Computed values

According to GFN1-xTB (tight binding), NaCl-type indium phosphide (-1.5% uniaxial strain along [111]) (remark: without LO-TO splitting) has a highest-frequency Γ mode without LO–TO splitting of 240 cm^-1. Experiment gives unstrained InP (zinc blende (B3), F-43m) a highest zone-centre phonon of 306.9 cm⁻¹ (confocal micro-Raman).
According to LDA, titanium platinum silicide (TiPtSi) in F-43m, cubic (+3% biaxial strain in the (110) plane) has a volume per atom of 17 Å^3/atom.
According to LDA, Sn2TeSe6 in P-31m, trigonal has a ΔHf of -0.2 eV/atom.
According to MS-B86bl, K3WS4 in I-43m has a ΔHf of -0.9 eV/atom.
At the PBEsol level, LaLuNb2O8 in I-4 (remark: doubtful: the cell and its end members may not have kept one structure) shows an enthalpy of mixing ΔH_mix from the I41/a end members LaNbO4 and LuNbO4 of 20.34 meV atom⁻¹.
At the PBEsol level, half-Heusler HfCoBi in F-43m, cubic shows a ΔHf of -0.4 eV/atom.
At the PBEsol level, calcium bismuth bromide (Ca2BiBr) in R-3m, rhombohedral (-1% uniaxial strain along [0001]) shows a lowest q = 0 optical phonon frequency ν_opt (minus sign if imaginary) of 46.88 cm^-1.
According to LDA, intermetallic TiAg in Pmma, orthorhombic (-1.2% biaxial strain in the (010) plane) has a density of states within about 0.2 eV of the Fermi energy of 1.389 states/eV per atom, a Fermi-surface average of vF of 2.354 10⁵ m/s, a spin polarisation near the Fermi level of -6.34 % and a largest atomic spin magnetic moment of 0.484 μB.
At the HSE12s level, intermetallic Li3Y6Al2In in Immm, orthorhombic shows a calculated band gap Eg of 0.0 eV.
According to r2SCAN, intermetallic Ti2Ni in I4/mmm, tetragonal (+2.4% biaxial strain in the (001) plane) has an out-of-plane strain normal to (001) of -2.640 %.
According to PET-OMat-S (machine-learned potential), tantalum phosphide (Ta2P) in P-62m, hexagonal has a lowest q = 0 optical phonon frequency ν_opt (minus sign if imaginary) of -65.40 cm^-1.
At the PBEsol level, Cu2Al2SSe3 in C2, monoclinic shows a volume per atom of 20 Å^3/atom.